Computed values

Be3ZnO3Se (Pm) was studied in PBEsol, where its mean atomic volume equals 10.9 A^3/atom.
In the lab, unstrained CuInO2 (3-layer polytype, R-3m) shows a highest zone-centre phonon of 678 cm⁻¹ (powder, Raman). Within PET-OMat-S (machine-learned potential), delafossite copper indium oxide (R-3m) (-1% biaxial strain in the (0001) plane) (remark: without LO-TO splitting) is found to have a highest Γ-point phonon frequency of 630 cm-1.
Within LDA, Al$_2$N$_3$Sc (Immm) (on the lattice of GaAl2N3) is found to have a calculated direct band gap of 2.070 eV.
BaO$_6$PbSn$_2$ (Amm2) (+0.8% biaxial strain in the (001) plane) was studied in HSE06@PBE, where its calculated energy gap equals 2.13 eV.
CuNb (Pm-3m) was studied in PET-OMAD-S (machine-learned potential), where its mean atomic volume equals 14.8 A^3/atom.
gold monoiodide (AuI) (P4$_2$/ncm) was studied in vdW-DF-C09 (remark: without LO-TO splitting), where its highest Γ-point phonon frequency equals 209 cm-1.
Within GFN1-xTB (tight binding), AlInP$_2$ (P-4m2) (-3% uniaxial strain along [001]) is found to have a mean atomic volume of 23.6 A^3/atom.
In experiments on CdTe (F-43m), the band gap is 1.44 eV (cubic, direct). Within PBE0, zinc-blende CdTe (F-43m) is found to have a calculated energy gap of 1.97 eV.
Within PBE, CrN$_3$Ti$_2$ (P-3m1) is found to have a net spin moment of 0.37 μB/atom.
Within PBE, LaYAl2O6 (R32) (-1% biaxial strain in the (0001) plane) is found to have an a-axis lattice constant of 5.309 Å, a c-axis length of 13.06 Å, a D$_{calc}$ of 5.902 g/cm^3, an average nearest-neighbor distance ⟨d$_{NN}$⟩ of 1.991 Å, a shortest center-to-vertex distance in the Y coordination polyhedron of 2.279 Å and a maximum first-shell bond length around yttrium of 2.279 Å.
Cd$_2$Pb$_2$S$_5$Sn (R3m) was studied in PET-MAD-S 1.6 (machine-learned potential), where its K$_0$ equals 63 GPa.
Ge$_2$SSe (Pmc2$_1$) was studied in r2SCAN+rVV10, where its a-axis lattice constant equals 3.706 Å, its cell length b equals 4.494 Å, its c-axis length equals 10.75 Å, its D$_{calc}$ equals 4.752 g/cm^3 and its average nearest-neighbor distance ⟨d$_{NN}$⟩ equals 2.455 Å.
Within r2SCAN, Ni4GeSi3 (R3) is found to have a density of states within about 0.2 eV of the Fermi energy of 0.331 states/eV per atom.
Within r2SCAN, GeSi$_4$Sn$_3$ (P2) (-1% biaxial strain in the (001) plane) is found to have a density of states within about 0.2 eV of the Fermi energy of 0.016 states/eV per atom, a strain energy of 1.953 meV/atom and an average of the two in-plane principal stresses (tension taken as positive) of -1.243 GPa.
Cd$_3$SSe$_5$Sn$_2$Zn (P3m1) was studied in HSE06, where its calculated direct band gap equals 1.512 eV.
Within HSEsol, Ga$_3$O$_6$Sc (Cm) is found to have a calculated energy gap of 4.14 eV.
aluminium tantalate (AlTaO$_4$) (Cmc2$_1$) (-0.75% biaxial strain in the (001) plane) was studied in r2SCAN, where its calculated energy gap equals 3.99 eV.
Within PBE, CSnTeZn (I2$_1$2$_1$2$_1$) (+1% biaxial strain in the (001) plane) is found to have a calculated energy gap of 0.00 eV.
Within PBEsol, Pb2HfZrO6 (P4/mmm) (remark: doubtful) is found to have an electron band mass of 0.26 m_0.
Within EAM (force field), AgTa$_4$ (I4/mmm) is found to have a lowest optical-branch frequency at the BZ center (negative for an imaginary mode) of 81.80 cm-1.
Within LDA, a two-dimensional (2D) nanosheet of germanium monosulfide (GeS) (remark: doubtful) is found to have an electron band mass of 0.19 m_0.
Within PBEsol, AlGaIn₄P₆ (P3m1, #156) is found to have a lowest optical-branch frequency at the BZ center (negative for an imaginary mode) of 36.13 cm-1.
Measurements on unstrained BBe2F2KO3 (R32 layered structure) find a = 4.429 Å (300 K, synchrotron powder XRD). Measurements on unstrained BBe2F2KO3 (R32) find a density of 2.4 g/cm³ (single crystal). Within PBE, KBBF (BBe$_2$F$_2$KO$_3$) (R32) (-2.25% biaxial strain in the (0001) plane) is found to have an a-axis lattice constant of 4.358 Å, a c-axis length of 19.97 Å, a D$_{calc}$ of 2.334 g/cm^3, an average nearest-neighbor distance ⟨d$_{NN}$⟩ of 1.604 Å, a shortest center-to-vertex distance in the Be coordination polyhedron of 1.550 Å and a maximum first-shell bond length around beryllium of 1.616 Å.
Within PBEsol, Al$_5$V$_2$ (P4/mbm) (-0.5% biaxial strain in the (001) plane) is found to have a lattice strain perpendicular to the (001) planes of 0.167 %.
Within r2SCAN, CaHf$_2$O$_6$Sr (I-42m) (on the lattice of SrCaTi2O6) (remark: doubtful) is found to have a harmonic mean of the directional hole effective masses of 0.867 m_0.
CoCuNi (P3m1) was studied in PBE, where its net spin moment equals 0.69 μB/atom.
GeO$_4$Si (Cmmm) was studied in PBE, where its ΔH$_f$ equals -2.09 eV atom⁻¹.
C$_3$Ge$_2$Pb (P3m1) was studied in TPSS, where its density of states within about 0.2 eV of the Fermi energy equals 0.167 states/eV per atom.
AlAsIr$_2$Pt$_2$ (P4mm) was studied in PET-MAD-S 1.6 (machine-learned potential) (remark: without LO-TO splitting), where its highest Γ-point phonon frequency equals 459 cm-1.
Within PBE+U, Ba4Co6SeO16 (Fmm2) is found to have a ΔH$_f$ of -1.94 eV atom⁻¹.
yttrium niobate (YNbO$_4$) (P-4m2) was studied in PBE (remark: doubtful), where its electron band mass equals 0.64 m_0.
CuGaF4 (Cmmm) was studied in PBE (remark: doubtful), where its density of states within about 0.2 eV of the Fermi energy equals 0.210 states/eV per atom.